Calculated properties

formula & symmetry & case & functional & remark & result & experimental value \\
\hline
orthorhombic BaTiO$_{3}$ & - & -1.2% biaxial strain in the (001) plane & PET-MAD-S 1.6 (machine-learned potential) & - & elastic strain energy 3.961 meV/atom; ⟨σ$_{∥}$⟩ (tension positive) -4.163 GPa & - \\
KFeSSe & Cc & +3.6% biaxial strain in the (001) plane & MACE-MPA-0 (machine-learned potential) & not the ground state & elastic strain energy 5.819 meV/atom; ⟨σ$_{∥}$⟩ (tension positive) 0.867 GPa & - \\
SrGa3 & Pm-3m & - & PBE+D3(BJ) & - & Hill shear modulus 30.02 GPa; Young's modulus (Voigt–Reuss–Hill average) 72.09 GPa; elastic modulus C$_{11}$ 72.39 GPa; elastic modulus C$_{12}$ 24.00 GPa; elastic modulus C$_{44}$ 34.68 GPa; ν$_{VRH}$ 0.201 & - \\
CaSrTi2O6 & P4mm & - & PBEsol & doubtful & hole effective mass (harmonic mean over directions) 1.440 m_e & - \\
tetragonal Ti$_{2}$CN & P4/mmm & +2% uniaxial strain along [100], other dimensions held & r2SCAN & - & DOS at the Fermi level 0.312 states/eV per atom; average v$_{F}$ 6.147 10⁵ m/s; elastic strain energy 6.619 meV/atom; tension-positive uniaxial stress 10.57 GPa & - \\
SrSc2Si2 & P4mm & - & WC & doubtful & electron effective mass m* 2.28 m_e & - \\
rhombohedral indium gallium oxide InGaO$_{3}$ & R3m & - & PBEsol & - & volume per atom 11.6 Å³ per atom & InGaO3 (P63/mmc): volume 11.42 Å³/atom (diffraction) \\
Ag4SrSe2I2 & P4/mmm & - & PET-OMat-S (machine-learned potential) & - & lowest zone-centre optic mode frequency (negative when imaginary) -43.61 cm^-1 & - \\
GaVS4 & Cmmm & at 2.5 GPa & PBEsol & - & cell parameter a 7.815 angstrom; cell length b 8.150 angstrom; length of lattice vector c 3.385 angstrom; mass per unit volume 3.834 g/cm3; average nearest-neighbor distance ⟨d$_{NN}$⟩ 2.310 angstrom; longest center-to-vertex distance in the Ga coordination polyhedron 2.503 angstrom & - \\
α-AlF3 & R-3c & +1% biaxial strain in the (0001) plane & PBE & - & elastic strain energy 0.483 meV/atom; ⟨σ$_{∥}$⟩ (tension positive) 0.532 GPa & - \\
baddeleyite-type TaNO & - & -1.2% uniaxial strain along [001] & r2SCAN & - & electron effective mass m* 0.89 m_e & - \\
trigonal TiSi$_{3}$C$_{4}$ & P3m1 & - & TPSS & - & calculated direct gap E$_{g}$,dir 1.342 eV & - \\
B1 PbSe & - & - & r2SCAN & - & ν$_{VRH}$ 0.262; longitudinal sound speed in the polycrystalline material 3.408 km s⁻¹; shear sound speed (polycrystalline) 1.937 km s⁻¹; θ$_{D}$ from the mean sound velocity 208.0 K & Poisson's ratio 0.27 (polycrystal, PECS sintered), longitudinal speed of sound 3200 m/s (300 K, ultrasonic pulse-echo), transverse speed of sound 1750 m/s, or 1.75 km/s (300 K, ultrasonic pulse-echo), Debye temperature 138 K (cubic, single crystal) \\
Ge2TeSe & R3m & - & PBE0 & - & calculated direct gap E$_{g}$,dir 1.052 eV & - \\
cubic potassium bismuth oxide K$_{3}$BiO$_{3}$ & P2$_{1}$3 & -1.5% biaxial strain in the (111) plane & PET-OMAD-S+D3(BJ) (machine-learned potential) & - & volume per atom 18.8 Å³ per atom & - \\
cubic V$_{4}$CN$_{3}$ & Pm$\bar{3}$m & at 7.5 GPa & PBEsol & - & compression modulus 374 GPa & - \\
triclinic yttrium indium gallium nitride YIn$_{2}$Ga$_{9}$N$_{12}$ & P1 & -3% biaxial strain in the (010) plane & PBE & - & volume per atom 12.5 Å³ per atom & - \\
tetragonal yttrium scandium nitride YSc$_{4}$N$_{5}$ & I4/m & -1% biaxial strain in the (110) plane & r2SCAN & - & volume per atom 11.9 Å³ per atom & - \\
Mg4SeTe3 & P3m1 & - & SCAN & - & calculated direct gap E$_{g}$,dir 2.577 eV & - \\
hexagonal indium telluride InTe & P$\bar{6}$m2 & - & LDA & - & calculated bandgap 0.16 eV & InTe (I4/mcm): band gap 0.22 eV (polycrystal, optical absorption) \\
hexagonal gallium nitride GaN & P$\bar{6}$m2 & - & LDA & doubtful: it relaxed to a cell whose proportions differ from the given one's by over 8% & heat of formation -0.25 eV atom⁻¹ & GaN (P63mc): formation enthalpy -100 kJ/mol \\
B11 TiCu & - & - & r2SCAN & - & volume per atom 14.1 Å³ per atom & volume 14.22 Å³/atom (diffraction) \\
HfMn6Ge6 & P6/mmm & - & PBEsol & - & heat of formation -0.35 eV atom⁻¹ & - \\
hexagonal CO$_{2}$ & P6$_{2}$22 & - & HSE03 & - & calculated direct gap E$_{g}$,dir 8.320 eV & - \\